Simulation summary

CuZr (Pm-3m), +4.5% uniaxial strain along [111]; MEAM (force field) (remark: without LO-TO splitting); highest zone-center phonon 190 cm⁻¹
Pd6In2SnSb (P-6m2); PET-OMat-S (machine-learned potential) (remark: without LO-TO splitting); highest zone-center phonon 226 cm⁻¹
HfNbMnFe (F-43m); DFT (PBEsol) (remark: without LO-TO splitting); highest zone-center phonon 255 cm⁻¹
trigonal Al$_2$CrNb$_3$C$_2$ (No. 156); PET-OMat-S (machine-learned potential) (remark: without LO-TO splitting); highest zone-center phonon 646 cm⁻¹
body-centered tetragonal NbO$_2$ (No. 88), +0.5% biaxial strain in the (001) plane; MACE-MPA-0 (machine-learned potential) (remark: without LO-TO splitting); highest zone-center phonon 616 cm⁻¹
Be2CdSe3 (Cc); PET-OMAD-S+D3(BJ) (machine-learned potential) (remark: without LO-TO splitting); highest zone-center phonon 540 cm⁻¹
hexagonal AgLiGe$_2$ (No. 187); DFT (PBEsol) (remark: without LO-TO splitting); highest zone-center phonon 382 cm⁻¹
orthorhombic YSeCl (No. 59); SevenNet-0+D3(BJ) (machine-learned potential) (remark: without LO-TO splitting); highest zone-center phonon 234 cm⁻¹
tetragonal FeSmGe (No. 129); PET-OMat-S (machine-learned potential) (remark: without LO-TO splitting); highest zone-center phonon 253 cm⁻¹
trigonal Al$_2$WNb$_3$C$_2$ (No. 156); DFT (PBEsol) (remark: without LO-TO splitting); highest zone-center phonon 666 cm⁻¹
tetragonal Tl$_2$AgMnTe$_4$ (No. 121); DFT (PBEsol) (remark: without LO-TO splitting); highest zone-center phonon 210 cm⁻¹
BaPbScTiO6 (F-43m); DFT (PBEsol) (remark: without LO-TO splitting); highest zone-center phonon 749 cm⁻¹
cubic CdCu$_4$Zr (No. 216); PET-OMat-S (machine-learned potential) (remark: without LO-TO splitting); highest zone-center phonon 301 cm⁻¹
tetragonal TaZr$_4$C$_4$ (No. 87); DFT (PBEsol) (remark: without LO-TO splitting); highest zone-center phonon 647 cm⁻¹
orthorhombic Au$_3$Li$_3$Mn$_2$ (No. 47); MACE-MPA-0 (machine-learned potential) (remark: not the ground state; without LO-TO splitting); highest zone-center phonon 371 cm⁻¹
orthorhombic SnTi$_2$PbO$_6$ (No. 38); SevenNet-l3i5 (machine-learned potential) (remark: without LO-TO splitting); highest zone-center phonon 802 cm⁻¹
monoclinic CdAl$_7$Ir$_2$Ba$_2$ (No. 10); DFT (PBEsol) (remark: without LO-TO splitting); highest zone-center phonon 467 cm⁻¹
cubic SnCoCu$_2$ (No. 216); SevenNet-0 (machine-learned potential) (remark: without LO-TO splitting); highest zone-center phonon 185 cm⁻¹
tetragonal BiSnAu (No. 107); rVV10 (remark: without LO-TO splitting); highest zone-center phonon 92 cm⁻¹
V5Ga2C3 (R-3m); PET-OMat-S (machine-learned potential) (remark: without LO-TO splitting); highest zone-center phonon 684 cm⁻¹
orthorhombic Au$_2$Cr (No. 62); DFT (PBEsol) (remark: not the ground state; without LO-TO splitting); highest zone-center phonon 211 cm⁻¹
tetragonal Al$_2$MnB$_2$ (No. 127); SevenNet-0 (machine-learned potential) (remark: without LO-TO splitting); highest zone-center phonon 858 cm⁻¹
tetragonal PdFeLaSb$_2$ (No. 129); SevenNet-0 (machine-learned potential) (remark: without LO-TO splitting); highest zone-center phonon 252 cm⁻¹
tetragonal AuCsC$_2$ (No. 131); PET-OMat-S+D3(BJ) (machine-learned potential) (remark: without LO-TO splitting); highest zone-center phonon 1979 cm⁻¹; vs experiment: AuCsC2 (P4/mmm): highest zone-centre phonon = 1993 cm⁻¹ (powder, Raman)
La6Zn4CdSi (Cmmm); PET-MAD-S 1.6 (machine-learned potential) (remark: without LO-TO splitting); highest zone-center phonon 221 cm⁻¹
orthorhombic Hf$_2$ZrS (No. 63); PET-OMat-S (machine-learned potential) (remark: without LO-TO splitting); highest zone-center phonon 290 cm⁻¹
trigonal Al$_2$Ga$_6$Se$_5$S$_3$ (No. 156); PET-MAD-S 1.6+D3(BJ) (machine-learned potential) (remark: without LO-TO splitting); highest zone-center phonon 422 cm⁻¹
Fe4Co3Mn (Pmmm); DFT (PBEsol) (remark: doubtful; without LO-TO splitting); highest zone-center phonon 290 cm⁻¹
tetragonal Ni$_3$Sb (No. 139); PET-OMat-S (machine-learned potential) (remark: without LO-TO splitting); highest zone-center phonon 239 cm⁻¹
B2 W$_{0.5}$Mo$_{0.5}$, +2% biaxial strain in the (001) plane; DFT (r2SCAN) (remark: without LO-TO splitting); highest zone-center phonon 179 cm⁻¹
triclinic C$_2$H$_6$N$_{10}$S$_2$ (No. 2), at 6 GPa; r2SCAN+D3(BJ) (remark: without LO-TO splitting); highest zone-center phonon 3189 cm⁻¹
trigonal Sn$_2$AuCo$_9$ (No. 164); MACE-MPA-0 (machine-learned potential) (remark: without LO-TO splitting); highest zone-center phonon 219 cm⁻¹